Simulation summary

Within DFT-HSE06, monoclinic PbGe₃Se₂Te₂ (Cm) is found to have a calculated band gap of 0.90 eV.
Within DFT-HSE06, monoclinic Li₂CuVS₃Se (Cm) is found to have a calculated band gap of 2.30 eV.
orthorhombic Ca₂CdBi₂ (Cmc2₁) was studied in DFT-HSE06, where its calculated band gap equals 0.39 eV.
orthorhombic HfTaNiSi₃ (Amm2) was studied in HSE12s, where its calculated band gap equals 0.00 eV.
rhombohedral In₂Ga₅N₇ (R3m) was studied in DFT (LDA), where its calculated band gap equals 0.42 eV.
orthorhombic HfPb₂GeO₈ (Pmmm) (constrained to the HfSn₂GeO₈ lattice) was studied in DFT-PBEsol, where its calculated band gap equals 0.54 eV.
Within DFT-HSE06, monoclinic Sr₂YBiO₆ (C2/m) is found to have a calculated band gap of 3.71 eV.
cubic LiCu₃ (Pm3̄m) (+3.6% shear deformation between [110] and [001]) was studied in DFT-HSE06, where its calculated band gap equals 0.00 eV.
orthorhombic Cu₂SiS₃ (Cmc2₁) ([100] axis strained by +2%, remaining dimensions unchanged) was studied in DFT-PBEsol, where its calculated band gap equals 1.23 eV. When unstrained Cu2SiS3 (Cc) is measured, the band gap is 2.56 eV (powder).
Within DD-RSH-CAM, cubic CdHfF₆ (Fm3̄m) is found to have a calculated band gap of 12.65 eV.
Within r2SCANh, cubic Sr₂LaFeO₆ (Fm3̄m) (constrained to the Ba₂LaFeO₆ lattice) is found to have a calculated band gap of 1.74 eV.
Within DFT-HSE06, hexagonal Lu₂TeSeH₂ (P6̄m2) (SL with (m, n) = (2, 2)) is found to have a calculated band gap of 2.04 eV.
Within MS0, tetragonal HfTi₂Al₄ (I4/mmm) is found to have a calculated band gap of 0.00 eV.
monoclinic K₃RbGe₂As₄ (Cm) (uniaxial strain ε = +1% along [100]) was studied in DD-r2SCANH, where its calculated band gap equals 1.98 eV.
tetragonal silver gallium diselenide (P4̄m2) was studied in DFT-HSE06, where its calculated band gap equals 0.90 eV. In the lab, AgGaSe2 (I-42d) shows a band gap of 1.7 eV (optical absorption edge).
orthorhombic RbLi₂F₃ (Immm) (constrained to the KLi₂F₃ lattice) was studied in DD-RSH-CAM, where its calculated band gap equals 13.90 eV.
rhombohedral barium metasilicate (R3̄m) ([11̄00] axis strained by -4.5%, remaining dimensions unchanged) was studied in DFT-HSE06, where its calculated band gap equals 5.94 eV.
Within PBEsol+D3, tetragonal CsRbSr₂P₂ (P4mm) is found to have a calculated band gap of 1.05 eV.
Within evGW0@PBEsol, tetragonal GaAl₃N₄ (P4̄m2) (under biaxial strain of +2% in the (100) plane, other dimensions fixed) is found to have a calculated band gap of 4.57 eV. Measurements on Al0.75Ga0.25N (alloy, wurtzite, P63mc) find a band gap of 5.25 eV (film, 300 K, deep-UV photoluminescence).
Within DFT-r2SCAN, hexagonal Ba₂PtCuSb₂ (P6̄m2) is found to have a calculated band gap of 0.00 eV.
Within DFT (LDA), VMoN (P31m) is found to have a calculated band gap of 0.00 eV.
trigonal Sn₂GeSi (P3m1) ((112̄0) biaxial strain, ε = -0.75%) was studied in DFT (LDA), where its calculated band gap equals 0.00 eV.
Within HSEsol, hexagonal delafossite ScCuO₂ (pressurized to 5 GPa) is found to have a calculated band gap of 3.61 eV. When ScCuO2 (phase not stated) at ambient pressure is measured, the band gap is 3.5 eV.
Within optB88-vdW, Ag2LaInSi (I4mm) is found to have a calculated band gap of 0.00 eV.
rhombohedral Ag₂CdSnBr₆ (R3) (constrained to the Na₂CdSnBr₆ lattice) was studied in GW (G₀W₀@r2SCAN), where its calculated band gap equals 3.46 eV.
tetragonal Mg₂Hg₂ZnS₅ (I4̄m2) was studied in DFT-HSE06, where its calculated band gap equals 2.11 eV.
Within AM05, orthorhombic AsInO₃ (Pna2₁) is found to have a calculated band gap of 2.17 eV.
tetragonal Ba₂ScO₃F (P4/nmm) ([001] axis strained by -2.4%, remaining dimensions unchanged) was studied in DFT-HSE06, where its calculated band gap equals 5.15 eV.
Within DFT-HSE06, monoclinic YInGe₂O₇ (C2) ((001) biaxial strain, ε = +1%) is found to have a calculated band gap of 4.67 eV.
Within WC, hexagonal Nd₂AuZnSi₂ (P6̄m2) (pressurized to 2 GPa) is found to have a calculated band gap of 0.00 eV.
Within mBEEF, cubic Cs₂TiTeO₆ (Fm3̄m) is found to have a calculated band gap of 0.89 eV.
Within DFT-HSE06, W4SeTe7 (Cm) (-1.6% uniaxial strain along [001]) is found to have a calculated band gap of 1.22 eV.